DFT results

| Compound | Symmetry | Case | Functional | Volume per atom [A^3/atom] | experimental value |
|---|---|---|---|---|---|
| Bi3AsS3 | P21/m | - | r2SCAN | 28.1 | - |
| V6O13 | #12 | - | r2SCAN | 11.4 | volume = 11.49 Å³/atom (diffraction) |
| BeCd4Te5 | #44 | - | r2SCAN+rVV10 | 31.9 | - |
| AgHf35 | #187 | non-spin-polarized | r2SCAN | 22.2 | - |
| Ga4GeSb2Te | I-42m | - | HSE06+D3 | 26.6 | - |
| PtCaSi | #198 | - | r2SCAN | 21.3 | - |
| TlAsSe3 | #4 | - | HSE06+D3 | 28.0 | - |
| Ga5Rh2Sc5 | #71 | - | r2SCAN | 18.0 | - |
| L21 SnFeRh2 | - | - | r2SCAN | 15.0 | - |
| VNiF6 | #148 | - | r2SCAN+rVV10 | 11.3 | - |
| GaNbCo2 | #123 | - | r2SCAN+rVV10 | 13.1 | GaNbCo2 (Fm-3m): volume = 13.17 Å³/atom (diffraction) |
| GaTi8Nb8Sb7O48 | P1 | - | r2SCANh | 12.2 | - |